DFT results

r2SCAN meta-GGA gives Ge5S4Te (space group C2/m) a volume of 21.5 Å³/atom. BEEF-vdW gives LiAgSe (space group P63/mmc) a volume of 20.3 Å³/atom. In experiments on unstrained InS (Pnnm), the volume is 23.29 Å³/atom (diffraction). r2SCAN+D3(BJ) predicts that indium monosulfide (space group R-3m) (biaxial ε∥ = -1%, (0001) plane) has a volume of 26.1 Å³/atom. HSE06 hybrid DFT gives BiIn2SbS6 (space group Pmn2_1) (biaxial ε∥ = +0.75%, (100) plane) a longest S–X distance (X = first-shell neighbor) of 3.178 angstrom and a strain along the (100) plane normal of -0.332 %. SCAN+rVV10 predicts that In4PNSb2 (space group Amm2) has an electronic density of states near the Fermi level (within about 0.2 eV) of 0.270 states/eV per atom. DFT-LDA predicts that molybdenum trifluoride (space group R-3c) (remark: not the ground state; doubtful: it relaxed to a cell whose proportions differ from the given one's by over 8%) has a calculated band gap Eg of 0.28 eV. HISS+SOC gives Hg3NBr3 (space group Pm) a volume of 27.1 Å³/atom. HSEsol predicts that Au2ScMg (space group Fm-3m) has an electronic density of states near the Fermi level (within about 0.2 eV) of 0.402 states/eV per atom and a mean Fermi speed of 9.097 10⁵ m/s. r2SCAN meta-GGA gives Hf2MnRh (space group P4/mmm) (+1.6% uniaxial strain along [110]) (remark: doubtful) a mean Fermi speed of 4.308 10⁵ m/s. GGA-PBEsol predicts that Ni6TiHf (space group Cmmm) has a θD from elastic constants of 424.5 K. r2SCAN+rVV10 predicts that YMoSi (space group P4/nmm) has an electronic density of states near the Fermi level (within about 0.2 eV) of 0.549 states/eV per atom, a near-EF spin polarization of -39.75 % and a maximum local spin moment of 0.178 μ_B. r2SCAN meta-GGA gives Mo3WTa (space group I4mm) a volume of 16.1 Å³/atom. DFT-LDA gives InAgCl3Br (space group P1) (remark: without LO-TO splitting) a highest Γ-point phonon frequency of 314 cm^-1. r2SCAN meta-GGA predicts that Cr5Te (space group Cmmm) (pressure: 8 GPa) (remark: without LO-TO splitting) has a highest Γ-point phonon frequency of 340 cm^-1. r2SCAN+D3(BJ) gives SrCaI4 (space group P2/m) (+1% biaxial strain in the (100) plane) a volume of 43.6 Å³/atom. r2SCAN meta-GGA predicts that Ir3CoNb2 (space group C2/m) (remark: doubtful: the cell and its end members may not have kept one structure) has a ΔH_mix relative to NbCo2 (Fd-3m) and NbIr2 (Fd-3m) of -112.7 meV atom⁻¹. GGA-PBEsol gives RbCsF2 (space group P4/mmm) a polycrystalline shear modulus in the Voigt-Reuss-Hill approximation of 11.87 GPa, a VRH Young's modulus of 31.78 GPa, a stiffness matrix element C11 of 87.05 GPa, a stiffness matrix element C12 of 5.83 GPa and a stiffness matrix element C13 of 6.82 GPa. HSE06 hybrid DFT gives GaCu2Rh (space group P4/mmm) a bulk modulus B of 167 GPa. GGA-PBEsol gives GaGe3C3N (space group Pm) (constrained to the GaSi3C3N lattice) a minimum optical phonon frequency ω_min at the Γ point (imaginary modes negative) of 138.9 cm^-1, an orientationally averaged electronic relative permittivity εr,∞ of 6.953 and a n∞ (orientational average) of 2.637. GGA-PBEsol gives PtNi5Cr2 (space group I4/mmm) (remark: doubtful) a magnetization M of 0.55 Bohr magnetons per atom. GGA-PBEsol gives In3GaAlAs5 (space group R3m) a stiffness matrix element C44 of 27.05 GPa, a ν (Hill average) of 0.285, a HV (empirical estimate) of 4.562 GPa, a longitudinal sound velocity vl (polycrystalline) of 4.387 km/s, a transverse wave speed cT in a polycrystalline solid of 2.406 km/s and a θD from elastic constants of 269.7 K. GGA-PBEsol predicts that Li5NBr2 (space group Immm) (pressure: 4 GPa) has a low-frequency dielectric constant of 7.0. Experiment gives PbSe (Fm-3m) a = 6.117 Å (NaCl type, 300 K) and a density of 8.1 g/cm³ (clausthalite, cubic, single crystal). r2SCAN+rVV10 gives rock-salt PbSe (space group Fm-3m) a cell length a of 6.140 angstrom, a volumetric mass density of 8.210 g/cm^3, an average nearest-neighbour interatomic distance of 3.070 angstrom, a distance from selenium to the closest atom in its first coordination shell of 3.070 angstrom and a longest Se–X distance (X = first-shell neighbor) of 3.070 angstrom. r2SCAN meta-GGA gives Co2MoTa (space group Cmmm) a volume of 13.3 Å³/atom.